Calculated properties

Compound & Space group & System & Functional & Remark & Result & experiment \\
\hline
scheelite strontium tungstate & - & - & r2SCAN+D3(BJ) & - & volume per atom 14 Å³/atom & - \\
tetragonal TiAlN$_{2}$ & P4/mmm & - & DFT (r2SCAN) & - & longitudinal sound speed in the polycrystalline material 10.70 km s⁻¹; speed of sound (shear waves, polycrystal) 6.458 km s⁻¹; elastic Debye temperature θ$_{D}$ 1021 K & - \\
rhombohedral Zn$_{3}$MoO$_{6}$ & R3 & - & DFT (PBEsol) & - & hole effective mass (harmonic mean over directions) 0.962 m_e; Hill shear modulus 33.08 GPa; Young's modulus E in the Hill approximation 90.02 GPa; single-crystal elastic constant C11 202.3 GPa; single-crystal elastic constant C12 102.1 GPa & - \\
tetragonal AgCo$_{2}$Al$_{3}$ & P4/mmm & - & PET-OMAD-S (machine-learned potential) & - & Hill shear modulus 75.42 GPa; Young's modulus E in the Hill approximation 192.1 GPa; single-crystal elastic constant C11 278.3 GPa; single-crystal elastic constant C12 72.96 GPa; single-crystal elastic constant C13 103.5 GPa; single-crystal elastic constant C33 173.6 GPa & - \\
tetragonal WZn$_{2}$Ag & P4/mmm & - & DFT (PBEsol) & - & formation energy 0.1 eV atom⁻¹ & - \\
MoAs2 & C2/m & at 10 GPa & optPBE-vdW & - & volume per atom 16 Å³/atom & MoAs2 (C2) at ambient pressure: volume 16.77 Å³/atom (diffraction) \\
InGa2SbN4 & R3m & - & hybrid DFT (HSE06) & - & N(E) within ~0.2 eV of E$_{F}$ 0.200 states/eV per atom & - \\
trigonal Mg$_{2}$Ir$_{3}$Sb & P-3m1 & - & vdW-DF-cx & - & volume per atom 15 Å³/atom & - \\
tetragonal La$_{10}$CuAu & I4/mmm & - & AM05 & - & N(E) within ~0.4 eV of E$_{F}$ 1.434 states/eV per atom & - \\
SrMgSi & P42/mmc & - & DFT (PBEsol) & without LO-TO splitting & highest Γ-point phonon frequency 262 cm-1 & - \\
hexagonal Nb$_{4}$TiCN$_{4}$ & P-6m2 & - & DFT (PBEsol) & - & electron-phonon resistivity at 300 K 24 uOhm cm & - \\
tetragonal TiCu$_{2}$Pt & P4mm & - & TM & doubtful: it includes the strain energy of another functional's geometry & formation energy -0.3 eV atom⁻¹ & - \\
2H-CuAlO2 & P63/mmc & -1.5% uniaxial strain along [1-100] & DFT (r2SCAN) & - & lowest Γ-point phonon frequency excluding acoustic modes (imaginary reported as negative) 77.04 cm-1; average κ$_{L}$ at room temperature 69.33 W m-1 K-1; κ$_{L}$ perpendicular to c at room temperature 62.48 W m-1 K-1; c-axis κ$_{lat}$ at room temperature 83.02 W m-1 K-1; direction-averaged lattice contribution to the thermal conductivity at room temperature with every element isotopically pure 70.40 W m-1 K-1 & unstrained CuAlO2 (delafossite, R-3m): thermal conductivity 3.5 W/(m K) (298 K, bulk material), thermal conductivity 3.5 W/(m K) (298 K) \\
Mn6N & P-31m & - & DFT (r2SCAN) & - & volume per atom 10 Å³/atom & - \\
Mg2GaAsN4 & Pmn21 & - & DFT (PBEsol) & - & Hill shear modulus 75.90 GPa; Young's modulus E in the Hill approximation 194.7 GPa; maximum zone-centre phonon frequency ω$_{max}$ of the modelled cell 770.9 cm-1; ν (Hill average) 0.283; longitudinal sound speed in the polycrystalline material 7.562 km s⁻¹; speed of sound (shear waves, polycrystal) 4.163 km s⁻¹ & - \\
arsenopyrite-type iridium pernitride & - & -0.75% axial strain in the [100] direction & B3LYP+SOC & - & volume per atom 9 Å³/atom & - \\
rhombohedral VPbO$_{2}$ & R-3m & - & DFT (PBEsol) & - & calculated energy gap 0.0 eV & - \\
Ga2 Mg1 S1 Se1 Te2 & P1, No. 1 & - & DFT (PBEsol) & - & volume per atom 27 Å³/atom & - \\
trigonal Ga$_{2}$PAs & P3m1 & - & hybrid DFT (HSE06) & - & calculated minimum direct band gap 1.661 eV & GaP0.5As0.5 (alloy, F-43m): smallest direct gap 2.04 eV (polycrystal, 1e+17 carriers per cm³, 300 K, electroreflectance) \\
PdPtAuCu2 & Cm & at 10 GPa & DFT (r2SCAN) & - & lowest Γ-point phonon frequency excluding acoustic modes (imaginary reported as negative) 105.9 cm-1 & - \\
tetragonal strontium thioaluminate & I422 & (110) plane strained biaxially by +1.6% & hybrid DFT (HSE06) & - & calculated minimum direct band gap 4.923 eV; energy relative to the unstrained structure 3.497 meV per atom; average in-plane stress (tensile positive) 1.448 GPa & - \\
Sr2CdCl6 & P-31m & at 1.5 GPa & rVV10 & - & volume per atom 28 Å³/atom & - \\
tetragonal Ag$_{2}$CuAsS$_{4}$ & I-4 & - & PET-OMAD-S (machine-learned potential) & - & volume per atom 20 Å³/atom & - \\
ScNbFe4 & F-43m & - & hybrid DFT (HSE06) & - & single-crystal elastic constant C44 82.38 GPa; largest local spin magnetic moment μ$_{spin}$ 2.974 μB; ν (Hill average) 0.247; longitudinal sound speed in the polycrystalline material 5.949 km s⁻¹; speed of sound (shear waves, polycrystal) 3.448 km s⁻¹; elastic Debye temperature θ$_{D}$ 463.0 K & - \\